DFT results

Formula, Symmetry, expt., Method, Result
Cd4MgO5, I-4, -, HSE06, calculated least direct gap 1.63 eV; calculated band gap with spin-orbit coupling 1.61 eV
IrHg3K2O6, C2/m, -, HSE06, calculated least direct gap 0.63 eV
CoZn2PoO6, C2/c, -, HSE06, calculated least direct gap 0.69 eV
Yb2Te4O11, C2/c, -, HSE06, calculated least direct gap 3.89 eV
hexaindium heptasulfide (In6S7), P21/m, "band gap 0.75 eV (intrinsic dark conductivity), band gap 0.64 eV (single crystal, electrical conductivity and Hall coefficient against temperature)", HSE06, calculated least direct gap 0.81 eV; calculated band gap with spin-orbit coupling 0.81 eV
Lu2O2(O2), C2/m, -, HSE06, calculated least direct gap 5.96 eV; calculated band gap with spin-orbit coupling 5.87 eV
post-perovskite ferric oxide, -, "Fe2O3 (corundum, R-3c): smallest direct gap 2.58 eV (photoelectrochemical spectral response); Fe2O3 (α, R-3c): band gap 2.2 eV (pure)", GW (G0W0@r2SCAN), calculated least direct gap 1.73 eV; calculated band gap with spin-orbit coupling 1.56 eV; distance between the two spins' valence tops 0.44 eV; distance between the two spins' conduction bottoms 0.00 eV; quasiparticle weight at valence top 0.66; quasiparticle weight at conduction bottom 0.65
Np2MgK2Se6, C2/m, -, HSE06, calculated least direct gap 2.60 eV
KRbSiTeS2, C2/m, -, HSE06, calculated least direct gap 3.09 eV; calculated band gap with spin-orbit coupling 2.95 eV; calculated least direct gap with spin-orbit coupling 2.95 eV
C19H11Br2NO, P-1, -, HSE06, calculated least direct gap 3.47 eV; calculated band gap with spin-orbit coupling 3.46 eV
HfNaKCl6, P-31c, -, HSE06, calculated least direct gap 5.77 eV; calculated band gap with spin-orbit coupling 5.71 eV; calculated least direct gap with spin-orbit coupling 5.72 eV
robinsonite (Pb4Sb6S13), -, -, HSE06, calculated least direct gap 1.46 eV; calculated band gap with spin-orbit coupling 1.39 eV; calculated least direct gap with spin-orbit coupling 1.39 eV
GaCdLiF6, P-31c, -, HSE06, calculated least direct gap 6.87 eV; calculated band gap with spin-orbit coupling 6.85 eV
cubic sodium thiophosphate, -, "Na3PS4 (P-421c): band gap 4.05 eV (powder, UV-vis diffuse reflectance)", HSE06, calculated least direct gap 3.39 eV; calculated band gap with spin-orbit coupling 3.38 eV
NaGdSe2O8, P-1, -, HSE06, calculated least direct gap 5.78 eV
SrAs, Immm, -, HSE06, calculated least direct gap 1.18 eV; calculated band gap with spin-orbit coupling 0.39 eV
MnSeO4·5H2O, P-1, -, HSE06, calculated least direct gap 4.06 eV
CsCO2F, P21/m, -, HSE06, calculated least direct gap 6.91 eV; calculated band gap with spin-orbit coupling 6.84 eV
NpLiCs2Br6, Fm-3m, -, r2SCAN+rVV10, calculated least direct gap 1.85 eV
C24H16Cl4I2N4O4Ru2, P-1, -, HSE06, calculated least direct gap 3.20 eV; calculated band gap with spin-orbit coupling 3.03 eV; calculated least direct gap with spin-orbit coupling 3.06 eV
Hf2CoIrSb2, Pm, -, HSE06, calculated least direct gap 1.49 eV; calculated band gap with spin-orbit coupling 1.21 eV; calculated least direct gap with spin-orbit coupling 1.39 eV
C11H9Cl2NO6, P-1, -, HSE06, calculated least direct gap 2.31 eV; calculated band gap with spin-orbit coupling 2.29 eV
PaY2Li2Se6, C2/m, -, r2SCAN+rVV10, calculated least direct gap 0.53 eV; calculated band gap with spin-orbit coupling 0.36 eV
Cu2Ca3O4I2, I4/mmm, -, HSE06, calculated least direct gap 2.19 eV; calculated band gap with spin-orbit coupling 2.18 eV
NbBaF6, R-3m, -, HSE06, calculated least direct gap 2.37 eV
RbKBe2Cl6, C2/c, -, HSE06, calculated least direct gap 6.83 eV; calculated band gap with spin-orbit coupling 6.80 eV
VSe2O6, P4cc, -, r2SCAN+U, calculated least direct gap 1.83 eV
ZnCu2O4, I41/amd, -, HSE06, calculated least direct gap 2.39 eV; calculated band gap with spin-orbit coupling 2.27 eV
VInZnF6, C2, -, HSE06, calculated least direct gap 3.23 eV
alpha-AgSO4, C2/c, -, HSE06, calculated least direct gap 1.96 eV
KFrPo2, P-6m2, -, r2SCAN+rVV10, calculated least direct gap 0.57 eV; calculated band gap with spin-orbit coupling 0.00 eV
AlHg2CsS4, I222, -, r2SCAN+rVV10, calculated least direct gap 2.07 eV; calculated band gap with spin-orbit coupling 2.05 eV